Calculated properties

At the r2SCAN level, W3Re (Fm-3m) shows a mass density of 19.61 g/cm³, an energy relative to competing phases of 37 meV per atom, a cohesive energy of the solid of 7.83 eV atom⁻¹ and a density of states at the Fermi energy of 0.65 per eV per atom.
At the HSE06 level, LiLa4NiO8 (Cmmm) shows a computed VBM–CBM gap of 3.65 eV.
According to r2SCAN, Ga3NbZr4 (I4/mcm) (remark: the magnetic order is undecided) has a net spin moment of 0.00 μ_B/atom.
According to the study of a defect (r2SCAN, against HSE06's band edges), interstitial Co (Co_i) in antifluorite dimagnesium carbide has a defect formation enthalpy at mid-gap EF under the growth conditions most favourable to the defect of 2.48 eV and a formation energy of the interstitial with the Fermi level at midgap, referenced to the pure element of 2.48 eV.
At the r2SCAN level, Sn2Ni2Th (P4/nmm) shows a V/N of 19.7 A^3/atom.
According to r2SCAN, wurtzite-stannite Cu2HgGeS4 (Pmn21) has a V/N of 19.9 A^3/atom. Experiment gives Cu2HgGeS4 (I-42m) a volume of 19.84 Å³/atom (diffraction).
According to RPBE, Al2CuRh3 (P4/mmm) (remark: +0.05 eV and −0.23 eV on other faces) has an OH adsorption energy (RPBE) of -0.35 eV.
At the r2SCAN+rVV10 level, MnK2S2 (Ibam) shows a modulus of rigidity (G) of 12 GPa and an elastic modulus (E) of 32 GPa.